Computed values

Fe5Si [C2/m], spins ferromagnetic; optB86b-vdW; density of states within about 0.2 eV of the Fermi energy 0.838 states/eV per atom; degree of spin polarisation around E_F 2.09 %; maximum local spin moment 2.282 μB
BaSrInVO6 [F-43m]; PET-OMat-S (machine-learned potential); average volume per atom 13.5 Å3/atom
La4SnPbO10 [#10]; B3LYP; calculated electronic band gap 3.10 eV
Ta6WPd [I4/mmm]; SevenNet-0 (machine-learned potential); K_0 218 GPa
C12H12S4 [#14], at p = 0.5 GPa; r2SCANh; calculated direct gap E_g,dir 2.194 eV
Na2ThAs2 [P-3m1], on the lattice of Na2ThP2; DFT (r2SCAN); K_0 66 GPa
NiFe [#131], initialized in the P42/mmc phase; r2SCAN+rVV10; net magnetization 1.77 μ_B/atom [experimental value: Fe0.5Ni0.5 (alloy, Fm-3m): saturation moment per atom 1.69 μB (experimental value quoted from Swartzendruber et al.)]
MnCr2GeSe6 [#146]; MACE-MPA-0 (machine-learned potential); elastic stiffness constant C44 30.30 GPa; VRH Poisson's ratio 0.292; polycrystalline longitudinal sound velocity 4.112 km/s; polycrystalline transverse sound velocity 2.227 km/s; Debye temperature derived from elastic moduli 267.7 K
Sr2AuAsO6 [#12]; MACE-MPA-0 (machine-learned potential); K_0 95 GPa
LaNi4Ge [#65]; DFT (PBEsol); calculated electronic band gap 0.00 eV
Pb3MoO6 [#12]; PET-MAD-S 1.6 (machine-learned potential); average volume per atom 15.5 Å3/atom
NaCu2LaSb2 [P-3m1]; PET-OMAD-S (machine-learned potential); Hill shear modulus 27.22 GPa; Young's modulus E in the Hill approximation 66.16 GPa; elastic stiffness constant C11 124.4 GPa; elastic stiffness constant C12 41.34 GPa; elastic stiffness constant C13 19.44 GPa; elastic stiffness constant C33 30.15 GPa
zinc-blende GaN, [110] axis strained by +1.6%, remaining dimensions unchanged; DFT-LDA; hole effective mass (harmonic mean over directions) 0.356 m0; strain energy E_s 3.117 meV per atom; uniaxial tensile stress (negative in compression) 5.976 GPa [experimental value: unstrained GaN (wurtzite, P63mc): hole mass 0.8 m_e]
TaPd3Si5 [#44], cell parameters taken from TaNi3Si5; MS-PBEl; density of states within about 0.2 eV of the Fermi energy 0.466 states/eV per atom
ordered Zr2Te2.5S0.5 [#12], biaxially strained by +3% in the (010) plane; DFT (PBEsol); average volume per atom 26.5 Å3/atom
Co7Ni2Cu [P3m1], -2.4% uniaxial strain along [0001]; CHGNet 0.3.0 (machine-learned potential); strain energy E_s 3.797 meV per atom; uniaxial tensile stress (negative in compression) -4.825 GPa
InGa5BN7 [R3m]; PET-OMAD-S (machine-learned potential); elastic stiffness constant C11 192.6 GPa; elastic stiffness constant C12 229.9 GPa; elastic stiffness constant C13 94.12 GPa; elastic stiffness constant C33 421.9 GPa; elastic stiffness constant C44 76.29 GPa
Hg6S4SeTe [#156], [11-20] axis strained by -3%, remaining dimensions unchanged; DFT (r2SCAN); strain energy E_s 5.712 meV per atom; uniaxial tensile stress (negative in compression) -2.182 GPa
ScGaInYN4 [#6]; AM05 (remark: doubtful: it includes the strain energy of another functional's geometry); formation energy per atom -0.83 eV atom⁻¹
ordered La2In0.5Ga0.5N [#187], cell parameters taken from Sc4InGaN2; DFT (PBEsol); average nearest-neighbor distance ⟨d_NN⟩ 2.451 Å; mean La-site bond distance (CN = 3) 2.307 Å
ReSTe [#216], under uniaxial strain of -3% in the [110] direction; hybrid DFT (HSE06); calculated electronic band gap 0.27 eV
MnZnSc4Se8 [#216]; PET-OMat-S (machine-learned potential); average volume per atom 24.5 Å3/atom
Zr2Ni4ZnAl [#164]; DFT (PBEsol) (remark: without LO-TO splitting); highest optical phonon frequency at Γ 359 cm^-1
Nb10Pb7 [#162], biaxially strained by -0.8% in the (0001) plane; PET-MAD-S 1.6 (machine-learned potential); average volume per atom 21.1 Å3/atom